Computed values

- Lu2Mn2O7 (space group Fd-3m, No. 227): r2SCAN+U net magnetization 0.55 μ_B/atom; vs measured: saturation moment per atom 0.4727 μB (powder, 5 K, magnetization versus field)
- C3Nb4Zn (space group P63/mmc, No. 194): DFT (r2SCAN) net magnetization 0.00 μ_B/atom
- Co3FeGa2 (space group P4/mmm, No. 123): DFT (r2SCAN) net magnetization 0.87 μ_B/atom
- KSb (space group P21/c, No. 14): r2SCAN+rVV10 net magnetization 0.00 μ_B/atom
- Sc2Ir3Al9 (space group C2/c): DFT (r2SCAN) net magnetization 0.00 μ_B/atom
- AgBiSe2 (space group Fd-3m): DFT (r2SCAN) net magnetization 0.00 μ_B/atom
- K2S3O6 (space group Pnma): DFT (r2SCAN) net magnetization 0.00 μ_B/atom
- AgN2P (space group I-42d, No. 122): r2SCANh net magnetization 0.00 μ_B/atom